Crystal & Symmetry & Case & experiment & Theory & Remark & Result \\
\hline
HfSnS4 & P-3m1 & - & - & HSE06+D3(BJ) & - & calculated smallest direct gap 2.567 eV \\
B$_{2}$CS & I$\bar{4}$2d & - & - & evGW0@r2SCAN & - & calculated smallest direct gap 2.358 eV \\
Cu2ZrSe3 & C2/m & - & - & HSE06 & - & calculated smallest direct gap 1.367 eV \\
CdI2-type HfS$_{2}$ & - & - & - & HSE06+D3(BJ) & - & calculated smallest direct gap 2.784 eV \\
K$_{3}$GeSe$_{3}$ & C2/m & -3.6% (010) biaxial strain, out-of-plane dimension fixed & - & LDA & - & calculated smallest direct gap 2.086 eV \\
ordered Cd$_{0.5}$Zn$_{0.5}$Te & R3m & - & - & HSE06 & - & calculated smallest direct gap 1.628 eV \\
CsNO2 & Cm & - & - & DD-PBE0 & - & calculated smallest direct gap 7.644 eV \\
HgSrAsH & P3m1 & - & - & HSE06 & - & calculated smallest direct gap 0.899 eV \\
BaTiV2O8 & P-3m1 & - & - & DD-r2SCANH & - & calculated smallest direct gap 4.757 eV \\
Bi5SbWO12 & P1 & +1.5% biaxial strain in the (010) plane & - & AM05 & - & calculated smallest direct gap 2.412 eV \\
scheelite-type LuVO4 & I41/a & - & LuVO4 (I41/amd): optical gap = 3.76 eV (at an unstated temperature, by optical absorption, on a single crystal) & HSE12s & - & calculated smallest direct gap 4.465 eV \\
MgV2S6 & C2/m & +3% biaxial strain in the (001) plane & - & LDA & - & calculated smallest direct gap 0.663 eV \\
Hg$_{2}$Cd$_{4}$Se$_{2}$TeS$_{3}$ & C2 & - & - & r²SCAN & - & calculated smallest direct gap 0.600 eV \\
3R-MoS$_{2}$ & R3m & +3% strain along the [11$\bar{2}$0] axis, no transverse cell relaxation & - & rev-vdW-DF2 & - & calculated smallest direct gap 1.553 eV \\
SrGa4O7 & C2/c & +1.5% uniaxial strain along [010] & - & PBEsol & - & calculated smallest direct gap 2.522 eV \\
ordered Mo$_{0.75}$W$_{0.25}$O$_{3}$ & Cm & +2.4% (001) biaxial strain, out-of-plane dimension fixed & - & HSE06 & - & calculated smallest direct gap 2.827 eV \\
AlCd$_{2}$AgTe$_{4}$ & I$\bar{4}$2m & +3% (001) biaxial strain, out-of-plane dimension fixed & - & DD-RSH-CAM & - & calculated smallest direct gap 1.731 eV \\
Cd4SSe3 & Pmmm & - & - & HSE06 & doubtful & calculated smallest direct gap 0.655 eV \\
LiZnN & F-43m & - & band gap = 1.98 eV (photoacoustic spectroscopy) & GW (G0W0 from PBE) & - & calculated smallest direct gap 1.389 eV \\
half-Heusler PtHfGe & F$\bar{4}$3m & [001] axis strained uniaxially by +2.4% & - & HSE06 & - & calculated smallest direct gap 1.845 eV; strain energy E$_{s}$ 4.661 meV/atom; uniaxial stress (tension positive) 3.226 GPa \\
AuRb$_{4}$Cl$_{3}$ & Pm$\bar{3}$m & keeping the K$_{4}$AuCl$_{3}$ lattice & - & LDA & - & calculated smallest direct gap 3.508 eV \\
Mg$_{4}$GeSe$_{5}$ & I4/m & - & - & r²SCAN & doubtful: the cell's symmetry or starting geometry may have kept it from a lower structure & calculated smallest direct gap 1.480 eV \\
AcSCl & F$\bar{4}$3m & biaxial ε$_{∥}$ = -0.5%, (111) plane & - & PBEsol & - & calculated smallest direct gap 3.712 eV \\
GaIn$_{2}$P$_{2}$As & I$\bar{4}$m2 & biaxial ε$_{∥}$ = -1.5%, (001) plane & - & BEEF-vdW & - & calculated smallest direct gap 0.211 eV \\